formula; space group; case; theory; result; experiment
Li2PtS2; Immm; compare: mixture; GGA-PBEsol; "PBEsol equilibrium volume 17.81 Å^3/atom; E_form at the PBEsol level -0.890 eV atom⁻¹"; -
Ni5CaSi3; Cmcm; compare: mixture; GGA-PBEsol; "PBEsol equilibrium volume 13.46 Å^3/atom; E_form at the PBEsol level -0.645 eV atom⁻¹"; -
LiOH·H2O; P2; compare: structure; GGA-PBEsol; "PBEsol equilibrium volume 6.67 Å^3/atom; E_form at the PBEsol level -1.268 eV atom⁻¹"; "LiH3O2 (C2/m): volume = 7.59 Å³/atom (diffraction); LiOH(H2O) (C2/m): formation enthalpy = -790.5 kJ/mol (298 K)"
Cr5Lu7O18; P2_1/c; compare: mixture; GGA-PBEsol; "PBEsol equilibrium volume 10.80 Å^3/atom; E_form at the PBEsol level -2.923 eV atom⁻¹; largest magnetic moment on any atom in GGA-PBEsol 2.23 μ_B"; -
Zn2Si2BN5; P2_1; compare: mixture; GGA-PBEsol; "PBEsol equilibrium volume 9.23 Å^3/atom; E_form at the PBEsol level -0.871 eV atom⁻¹"; -
Al2BeC2; Pnma; compare: mixture; GGA-PBEsol; "PBEsol equilibrium volume 10.01 Å^3/atom; E_form at the PBEsol level -0.112 eV atom⁻¹"; -
KPbIF2; I4mm; compare: structure; GGA-PBEsol; "PBEsol equilibrium volume 24.19 Å^3/atom; E_form at the PBEsol level -2.022 eV atom⁻¹"; -
MoCs3O3; R-3; compare: mixture; GGA-PBEsol; "PBEsol equilibrium volume 25.06 Å^3/atom; E_form at the PBEsol level -1.576 eV atom⁻¹"; -
Cu3CsSe2; P-3m1; compare: mixture; GGA-PBEsol; "PBEsol equilibrium volume 28.47 Å^3/atom; E_form at the PBEsol level -0.380 eV atom⁻¹"; -
PCl5; P-43m; compare: elements; GGA-PBEsol; "PBEsol equilibrium volume 29.51 Å^3/atom; E_form at the PBEsol level -0.682 eV atom⁻¹"; PCl5 (P4/n): formation enthalpy = -106.5 kcal/mol (298 K)
AuLuGe; F-43m; compare: structure; GGA-PBEsol; "PBEsol equilibrium volume 21.41 Å^3/atom; E_form at the PBEsol level -0.737 eV atom⁻¹"; AuLuGe (P63mc): volume = 19.68 Å³/atom (diffraction)
Ni2KS3; R-3m; compare: mixture; GGA-PBEsol; "PBEsol equilibrium volume 19.85 Å^3/atom; E_form at the PBEsol level -0.658 eV atom⁻¹"; -
WGe2 (tungsten digermanide); I4/mmm; compare: elements; GGA-PBEsol; "PBEsol equilibrium volume 14.91 Å^3/atom; E_form at the PBEsol level -0.030 eV atom⁻¹"; -
CaNi3O6; C2/m; compare: mixture; GGA-PBEsol; "PBEsol equilibrium volume 11.38 Å^3/atom; E_form at the PBEsol level -1.307 eV atom⁻¹; largest magnetic moment on any atom in GGA-PBEsol 0.81 μ_B"; -
2H-cesium nickel fluoride; -; compare: structure; GGA-PBEsol; "PBEsol equilibrium volume 17.18 Å^3/atom; E_form at the PBEsol level -2.140 eV atom⁻¹; largest magnetic moment on any atom in GGA-PBEsol 1.61 μ_B"; volume = 17.60 Å³/atom (diffraction)